First-principles data

According to PBE+D3, wurtzite CdSe (+1.5% [0001] uniaxial strain) (remark: without LO-TO splitting) has a highest zone-center phonon frequency of 182 cm-1. In the lab, unstrained NiS (R3m) shows a highest zone-centre phonon of 370 cm⁻¹ (Raman). According to r2SCAN, α-NiS (space group P6₃/mmc, no. 194) (+2% [1-100] uniaxial strain) (remark: without LO-TO splitting) has a highest zone-center phonon frequency of 294 cm-1. According to PBE, Cd₂Na (space group Fd-3m, no. 227) (remark: without LO-TO splitting) has a highest zone-center phonon frequency of 160 cm-1. At the PET-OMat-S (machine-learned potential) level, NiRu (space group P4/mmm, no. 123) (in the NiFe lattice) (remark: without LO-TO splitting) shows a highest zone-center phonon frequency of 301 cm-1. According to MACE-MPA-0 (machine-learned potential), α′-Ag₃In (space group Pm-3m, no. 221) (+2% [001] uniaxial strain) (remark: without LO-TO splitting) has a highest zone-center phonon frequency of 132 cm-1. Experimentally, unstrained CCdO3 (R-3c) has a highest zone-centre phonon of 1393 cm⁻¹ (powder, Raman at ambient conditions). According to r2SCAN, otavite (CCdO₃) (space group R-3c, no. 167) ((10-10) in-plane biaxial strain of -3.6%) (remark: without LO-TO splitting) has a highest zone-center phonon frequency of 1424 cm-1. As measured, BaF2 (fluorite, Fm-3m) has a highest zone-centre phonon of 240.9 cm⁻¹ (single crystal, 300 K, Raman spectroscopy). At the r2SCAN level, orthorhombic BaF₂ (remark: without LO-TO splitting) shows a highest zone-center phonon frequency of 337 cm-1. Measurements on BaO3Ti (Amm2) find a highest zone-centre phonon of 532 cm⁻¹ (Raman scattering). At the PBE level, orthorhombic perovskite BaO₃Ti (remark: without LO-TO splitting) shows a highest zone-center phonon frequency of 551 cm-1.